First-principles data

Pb2CdS2Te in Cm | DFT-PBEsol | theoretical energy band gap: 0.38 eV
In3Ir2 in P-3m1 | DFT-HSE06 | theoretical energy band gap: 0.00 eV
PtAg in P4/nmm, in the RuPt lattice | DFT-HSE06 | theoretical energy band gap: 0.00 eV
In3Ir2Ti3 in P-62m | DFT-PBEsol | theoretical energy band gap: 0.00 eV
WTaSe2Te2 in P-6m2 | DFT-HSE06 (remark: doubtful: a missing or small moment may come from starting with too little spin, or none) | theoretical energy band gap: 0.00 eV
ordered Cd0.25Zn0.75S in Amm2 | LAK | theoretical energy band gap: 2.64 eV; vs measured: Cd0.25Zn0.75S (alloy, P63mc): band gap = 3.2 eV (film, optical absorption)
V3ScO4Cl4 in Fmm2 | HSE06+D3(BJ) | theoretical energy band gap: 2.46 eV
NbPtS2Se2 in P-3m1 | HSE06+D3(BJ) | theoretical energy band gap: 0.00 eV
PtCoSe4 in P2/m, -1.5% uniaxial deformation along [010] | DFT-PBEsol | theoretical energy band gap: 0.00 eV
Zn3TeO2 in Cmc2_1 | DFT-PBEsol | theoretical energy band gap: 0.40 eV
1T-HfSe2 in P-3m1, -0.8% uniaxial strain along [1-100] | rev-vdW-DF2 | theoretical energy band gap: 0.42 eV; vs measured: unstrained HfSe2 (P-3m1): band gap = 1.1 eV
ordered In0.75Al0.25Sb in P-4m2 | DFT-PBEsol (remark: doubtful: the gap is so narrow that the bands may be crossed or inverted) | theoretical energy band gap: 0.04 eV
SnPtPd2 in P4/mmm, -1.5% (001) biaxial strain | DFT-HSE06 | theoretical energy band gap: 0.00 eV
Ge3S5Se in Cm | optB88-vdW | theoretical energy band gap: 0.24 eV
InGa3N4 in Amm2, +1% biaxial strain in the (001) plane | MVS | theoretical energy band gap: 1.51 eV; vs measured: InGa3N4 (alloy, P63mc): band gap = 2.55 eV (film, 105 nm, 295 K, optical transmission)
Pb2Mg2S3Se in R-3m | mBEEF | theoretical energy band gap: 0.73 eV